Simulation summary

Crystal & Space group & Case & Functional & Remark & Computed band gap [eV] & expt. \\
\hline
CdLiPTe$_{4}$ & I$\bar{4}$, no. 82 & -2.4% uniaxial strain along [110] & HSE12 & - & 1.70 & - \\
Al$_{2}$SbBi & P$\bar{4}$m2, no. 115 & - & HSE06 hybrid DFT & - & 1.22 & - \\
Pd$_{6}$TaMg & P4/mmm, no. 123 & - & r2SCAN meta-GGA & - & 0.00 & - \\
BaAg2AlS4 & I222 & - & HSE06 hybrid DFT & - & 0.00 & - \\
Zn3HgS4 & P-43m & - & HSE06 hybrid DFT & - & 2.34 & - \\
AlAuZr & F$\bar{4}$3m, no. 216 & - & GW (G0W0@r2SCAN) & - & 0.97 & - \\
AlAuTi & F$\bar{4}$3m, no. 216 & - & PBEsol0 & - & 1.79 & - \\
Rh$_{2}$Al$_{3}$ & P$\bar{3}$m1, no. 164 & - & HSE06 hybrid DFT & - & 0.00 & - \\
SrIn2O4 & Pnma & +1.6% biaxial strain in the (001) plane, other dimensions held & DFT (PBEsol) & - & 1.76 & unstrained SrIn2O4 (orthorhombic, Pnma): band gap 3.67 eV (powder, diffuse reflectance) \\
Zr4PdHg & P4/mmm & - & r2SCAN meta-GGA & - & 0.00 & - \\
LiNaSe$_{2}$ & P$\bar{6}$m2, no. 187 & - & HSE06 hybrid DFT & doubtful & 0.56 & - \\
Mg$_{2}$Cu$_{2}$Sr$_{3}$P$_{4}$ & P$\bar{3}$m1, no. 164 & - & HSE06 hybrid DFT & - & 1.06 & - \\
Al$_{2}$PtCa & R3m, no. 160 & - & BEEF-vdW & - & 0.00 & - \\
TaNb2MoCo2 & Fmm2 & - & HSE06 hybrid DFT & - & 0.00 & - \\
α′-InAg$_{3}$ & Pm$\bar{3}$m, no. 221 & +2.25% shear strain between [001] and [110] & r2SCAN+SOC & - & 0.00 & - \\
Ag2Sb & Fm-3m & - & HSE06 hybrid DFT & - & 0.00 & - \\
GaAl$_{3}$P$_{2}$Bi$_{2}$ & R3m, no. 160 & +1.5% biaxial strain in the (0001) plane, other dimensions held & HSE06 hybrid DFT & - & 0.00 & - \\
Ga$_{2}$CuLaCd & I$\bar{4}$m2, no. 119 & - & SOGGA11 & - & 0.00 & - \\
ScGa2AlN4 & P-42m & -2.4% biaxial strain in the (100) plane, other dimensions held & r2SCAN meta-GGA & - & 3.23 & - \\
Sr2HfSe4 & Pbam & - & DD-RSH-CAM & - & 2.22 & - \\
Cd$_{2}$ZnS$_{3}$ & P$\bar{3}$m1, no. 164 & - & DFT (PBEsol) & - & 0.00 & - \\
GaZr$_{2}$Sb$_{3}$ & P$\bar{4}$m2, no. 115 & - & HISS+SOC & - & 0.00 & - \\
CGe3Si & Imm2 & - & HSE06 hybrid DFT & - & 0.00 & - \\
Ba4Ga3Si5 & P3m1 & - & HSE06 hybrid DFT & - & 0.00 & - \\
SnZrHfSe$_{6}$ & P312, no. 149 & - & vdW-DF-C09 & - & 0.00 & - \\
ZnPt$_{2}$Hf & P4/mmm, no. 123 & - & OFR2 & - & 0.00 & - \\
Ru$_{2}$WTa$_{2}$ & I4mm, no. 107 & on the lattice of Ta2WMo2 & optB88-vdW & - & 0.00 & - \\
AlCo$_{3}$Hf$_{2}$ & R$\bar{3}$m, no. 166 & - & DFT (PBEsol) & - & 0.00 & - \\
GaIn$_{4}$PAs$_{4}$ & R3m, no. 160 & +1.5% biaxial strain in the (0001) plane & rev-vdW-DF2 & - & 0.00 & - \\
LaMgNO & P4/mmm, no. 123 & - & vdW-DF3-opt1 & doubtful: the gap is so narrow that the bands may be crossed or inverted & 0.09 & - \\
BiAlCd$_{2}$O$_{6}$ & R3, no. 146 & - & PBE0+SOC & - & 2.79 & - \\
AgPdC$_{2}$ & R$\bar{3}$m, no. 166 & - & DFT (PBEsol) & - & 0.00 & - \\